monoclinic ordered GeS0.25Se0.75 (space group Pm) by GLLB-SC -> computed band gap Eg 1.44 eV [experimental value: GeS0.25Se0.75 (alloy, Pnma): band gap = 1.27 eV (nanostructure, diffuse reflectance)]